compound, space group, system, lab value, functional, remark, calculated band-gap energy [eV]
LaTe3, -, sheet, -, DFT-HSE06, -, 0.00
Hf3ZrO8 (hafnium zirconium oxide), #25, "ε_[001] = +1%, uniaxial", -, HSE06@PBE, -, 6.38
BaSnS3 (barium tin sulfide), #194, -, -, HSE06@PBE, -, 1.29
MgCdAl4O8 (magnesium cadmium aluminum oxide), #216, -, -, DFT-PBEsol, -, 3.56
AuBiH4 (gold bismuth hydride), #65, under an applied pressure of 1.5 GPa, -, LDA (VWN), -, 0.00
anti-CdI2-type Ti2O, -, -, -, SCAN, -, 0.00
Mo6SiAs, #200, -, -, DFT-PBE, -, 0.00
W2TiVO8 (tungsten titanium vanadium oxide), #8, -, -, DFT-r2SCAN, -, 0.00
PbSrHfNbO6, #216, "-1.5% (001) biaxial strain, out-of-plane dimension fixed", -, PW91, -, 0.00
Ga3PAs2, #8, "ε_[001] = +2.4%, uniaxial", -, HSE06@PBE, -, 1.14
ZnSiN2, #160, under an applied pressure of 6 GPa, -, PBEsol+D3, -, 0.84
AlBNAs, #187, "ε_[11-20] = +1%, uniaxial", -, PBEsol+D3, -, 0.00
CrPSe4, -, "nanosheet, under an in-plane biaxial strain of +3%", -, DFT (LDA), doubtful: the gap is so narrow that the bands may be crossed or inverted, 0.08
CaFCl, #216, using the PbFCl cell parameters, -, AM05, -, 5.56
La2Si2O7, #227, "ε_[001] = -0.8%, uniaxial", -, DFT-PBE, -, 3.78
proustite (Ag3AsS3), -, -1.2% (0001) biaxial strain, "unstrained Ag3AsS3 (R3c): optical gap 2.01 eV (with the transitions taken as indirect, at an unstated temperature, from a Tauc plot)", HSE06@PBE, -, 1.82